Q: What does r²SCAN+rVV10 give for orthorhombic ThNiAsPo2 (Cmcm)?
A: The formation energy from the elements is -0.70 eV/atom.

Task: estimate the rev-vdW-DF2 result for tetragonal magnesium dicarbide (MgC2) (P4_2/mnm).
Answer: formation energy from the elements 0.35 eV/atom
In the lab, it shows a formation enthalpy of 21 kcal/mol (298 K).

Q: What does r²SCAN+rVV10 give for rhombohedral Ba2Ag2I (R-3m)?
A: The formation energy from the elements is -0.83 eV/atom.

Q: What does DFT (r2SCAN) give for orthorhombic MgPdAl2 (Cmcm) (no spin)?
A: The formation energy from the elements is -0.54 eV/atom.

Task: estimate the r²SCAN+rVV10 result for tetragonal LiBi2 (I4/mmm).
Answer: formation energy from the elements -0.20 eV/atom

Q: What does r²SCAN+rVV10 give for rhombohedral thallium monotelluride (TlTe) (R-3m)?
A: The formation energy from the elements is -0.11 eV/atom.
Experiment gives TlTe (I4/mcm) a formation enthalpy of -45 kJ/mol, or -0.233 eV per atom (at 298 K, by electromotive force measurements).

Task: estimate the DFT (r2SCAN) result for rhombohedral La2Ir3Ga (R-3m).
Answer: formation energy from the elements -0.80 eV/atom

Task: estimate the DFT (r2SCAN) result for MgBe2Si2 (I4/mmm).
Answer: formation energy from the elements 0.10 eV/atom

Task: estimate the DFT (r2SCAN) result for hexagonal hafnium(III) nitride (HfN) (P6_3/mmc).
Answer: formation energy from the elements -1.91 eV/atom
Experiment gives HfN (B1, Fm-3m) a formation enthalpy of -88.2 kcal/mol, or -1.91 eV/atom (298 K).

Q: What does DFT (r2SCAN) give for rhombohedral Na4Ti3OsO12 (R3c) (no spin)?
A: The formation energy from the elements is -2.34 eV/atom.

Task: estimate the DFT (r2SCAN) result for cubic MgCu (Pm-3m) (no spin).
Answer: formation energy from the elements -0.06 eV/atom

Task: estimate the DFT (r2SCAN) result for Sr2O(CN2) (R-3m).
Answer: formation energy from the elements -1.62 eV/atom